We ran PBEsol on NbZrHfN2 in R3m and found that its resistivity times mean free path, ρλ (in the basal plane) is 18.29 10⁻¹⁶ Ω m², its resistivity times mean free path, ρλ (along c) is 8.273 10⁻¹⁶ Ω m², its Poisson's ratio (Hill average) is 0.266, its longitudinal speed of sound in a polycrystal is 6.526 km/s, its transverse speed of sound in a polycrystal is 3.688 km/s and its elastic Debye temperature is 516.0 K.

We ran PBEsol on Be4Se3O in P-43m (+1% uniaxial strain along [110]) and found that its energy relative to the unstrained cell is 0.699 meV/atom and its uniaxial stress, positive in tension is 1.630 GPa.

We ran LDA on ordered InP0.2As0.4Sb0.4 in Imm2 (remark: doubtful: it includes the strain energy of another functional's geometry) and found that its formation energy is -0.15 eV/atom.

When Ag2AlSn in P4/mmm is calculated with LDA, the lowest optical phonon at the zone centre (negative if imaginary) is 52.56 cm⁻¹.

When Pb2GeSi7 in Imm2 is calculated with rev-vdW-DF2, the calculated band gap is 0.00 eV.

Measurements on BaAl2S4 (cubic, Pa-3) find a band gap of 4.1 eV. When barium thioaluminate (BaAl2S4) in I422 is calculated with HISS, the calculated smallest direct gap is 5.364 eV, the shear modulus (Hill average) is 21.54 GPa, the Young's modulus (Hill average) is 53.98 GPa, the elastic constant C11 is 58.57 GPa, the elastic constant C12 is 18.83 GPa and the elastic constant C13 is 18.01 GPa.

In the lab, LiZnP (F-43m) shows a band gap of 2.04 eV (optical measurement at room temperature). When lithium zinc phosphide (LiZnP) in F-43m is calculated with LDA, the calculated band gap is 1.09 eV.

We ran HISS on Pb8Si7C in R3m and found that its calculated band gap is 0.00 eV.

As measured, unstrained MoN (P63mc) has a volume of 10.01 Å³/atom (diffraction). We ran HSE12 on molybdenum mononitride (MoN) in P6_3/mmc (+1.5% uniaxial strain along [0001]) and found that its volume is 9.8 Å³/atom.

We ran r²SCAN on ordered Mg0.5Zn0.5Se in P3m1 and found that its electron effective mass is 0.16 m_e.

We ran HSE06 on CoBiSe in Pmn21 and found that its bulk modulus is 98 GPa.

When ThCa2Te4 in Cmmm is calculated with HLE17 (remark: doubtful), the electron effective mass is 4.42 m_e.

We ran DD-RSH-CAM on Ba2SiGeO6 in P21 and found that its calculated band gap is 7.95 eV.

When InGeSb2 in R-3m is calculated with PBEsol (remark: without LO-TO splitting), the highest zone-center phonon is 135 cm-1.

When BiSbV2O8 in P2 (+3% biaxial strain in the (100) plane) is calculated with r²SCAN, the volume is 17.2 Å³/atom.

When AlAgSeTe in Cc is calculated with rev-vdW-DF2, the hole mass (harmonic mean over directions) is 0.264 m_e.